DFT results

Zr4Co2Cd5 (P2/m) by GGA-PBE → E_form -0.22 eV atom⁻¹
TaIrCo2 (P4/mmm) by MACE-MPA-0 (machine-learned potential) → average volume per atom 13.2 Å³ per atom
vacancy-ordered double perovskite Cl6Rb2Sn, uniaxially strained by -1.5% along [110] by AM05 → average volume per atom 30.3 Å³ per atom [measured: unstrained Cl6Rb2Sn (Fm-3m): volume 28.94 Å³/atom (diffraction)]
HfO8Sn3 (P-4m2) by r²SCAN → average volume per atom 11.3 Å³ per atom
Os2Si2Y (I4/mmm) by revTPSS → D(E) averaged from about 0.2 eV below to about 0.2 eV above EF 0.576 states/eV per atom
O8Si3Sn (R3m) by LDA → calculated band gap 3.24 eV
Ge4Pb (I-4m2), +1.2% isotropic strain within the (001) plane by r²SCAN (remark: doubtful) → D(E) averaged from about 0.2 eV below to about 0.2 eV above EF 0.076 states/eV per atom
beta-Si3N4 (P63/m), +1% biaxial strain in the (0001) plane by GGA-PBEsol → calculated band gap 4.33 eV [measured: unstrained Si3N4 (amorphous): band gap 5.0 eV (298 K)]
Ag2CoCu2 (R3m), +0.5% isotropic strain within the (0001) plane by MACE-MPA-0 (machine-learned potential) → strain energy per atom 0.547 meV atom⁻¹, mean in-plane stress σ∥ (positive = tensile) 1.196 GPa
GaIn3Se4 (P3m1) by PBE+D3(BJ) (remark: without LO-TO splitting) → highest optical phonon frequency at Γ 256 1/cm
AsBa2Cl2Cs (P-6m2) by revTPSS (remark: doubtful: it includes the strain energy of another functional's geometry) → E_form -1.76 eV atom⁻¹
CdCl2 (R-3m) by GW (G0W0 from PBEsol) → calculated minimum vertical band gap 5.455 eV [measured: band gap 6.4 eV (single crystal, near-normal-incidence reflectance)]
Al3Ga2InN6 (P3m1), -2.4% (11-20) biaxial strain, out-of-plane dimension fixed by HSE06@PBE → calculated band gap 2.37 eV
MoS2, nanosheet, -2.4% in-plane biaxial strain by RPBE → hole effective mass (harmonic mean over directions) 0.634 m_0, strain energy per atom 17.98 meV atom⁻¹, average in-plane stress σ2D (+ tensile, − compressive) -4.223 N/m
rutile SnO2 (P42/mnm) by GGA-PBE (remark: without LO-TO splitting) → highest optical phonon frequency at Γ 711 1/cm [measured: highest zone-centre phonon 782 cm⁻¹ (rutile, single crystal, B2g, Raman active)]
Mn3O6Te (R-3), -2.25% isotropic strain within the (11-20) plane by GGA-PBEsol (remark: not the ground state) → largest single-site spin moment (m_max) 4.430 μB, strain energy per atom 7.580 meV atom⁻¹, mean in-plane stress σ∥ (positive = tensile) -4.432 GPa
In2N5Sc3 (R-3m) by GGA-PBEsol (remark: doubtful: the differences between the cells may be largely numerical noise or rounding) → hole effective mass (harmonic mean over directions) 0.399 m_0
Ta3Nb2C5 (C2/m), +1.2% biaxial strain in the (010) plane by GGA-PBEsol → average volume per atom 11.1 Å³ per atom
MgO5Zn4 (Cm), -2.4% isotropic strain within the (100) plane by LDA → calculated minimum vertical band gap 1.171 eV [measured: Zn0.8Mg0.2O (alloy, Fm-3m): smallest direct gap 4.73 eV (film, abstract says band gap)]
HfS2Se2Ti, nanosheet by optB86b-vdW → ionization energy 5.73 eV
O2Si (P3_121), +1.2% isotropic strain within the (0001) plane by HSE06+D4 → calculated band gap 7.77 eV [measured: unstrained O2Si (quartz, P3121): band gap 9.0 eV (approximate)]
Cu3Ni (Cmmm), -2.4% isotropic strain within the (100) plane by LDA → D(E) averaged from about 0.2 eV below to about 0.2 eV above EF 0.495 states/eV per atom, ⟨vF⟩ 5.053 10⁵ m/s
BiLi2Na (Fm-3m) by PET-OMat-S (machine-learned potential) → average volume per atom 21.6 Å³ per atom
Au4BiIn (R3), -3% isotropic strain within the (0001) plane by GGA-PBEsol → mean in-plane stress σ∥ (positive = tensile) -4.982 GPa
HfO4Ti (P-42_1m), -1.6% isotropic strain within the (110) plane by GGA-PBE → average volume per atom 11.4 Å³ per atom
Bi2Te3, nanosheet, -1% in-plane biaxial strain by PW91 → strain energy per atom 1.495 meV atom⁻¹, average in-plane stress σ2D (+ tensile, − compressive) -0.797 N/m
Ti3Te4 (C2/m), +0.5% biaxial strain in the (001) plane by PET-OMat-S (machine-learned potential) → strain energy per atom 0.362 meV atom⁻¹, mean in-plane stress σ∥ (positive = tensile) 0.465 GPa
AlBNSb (P-6m2) by LDA (remark: without LO-TO splitting) → highest optical phonon frequency at Γ 951 1/cm
Cl4HgZn (P-4m2) by PET-OMat-S+D3(BJ) (machine-learned potential) (remark: without LO-TO splitting) → highest optical phonon frequency at Γ 278 1/cm
Co3Mn5 (Im-3m) by WC (remark: doubtful) → D(E) averaged from about 0.2 eV below to about 0.2 eV above EF 0.773 states/eV per atom, near-EF spin polarization 59.52 %, largest single-site spin moment (m_max) 2.586 μB
O10SbTa3 (Pmm2) by RPBE → calculated band gap 0.50 eV
AgHf2Sb3 (P-4m2) by GGA-PBEsol → single-crystal elastic constant C33 170.8 GPa, single-crystal elastic constant C44 35.56 GPa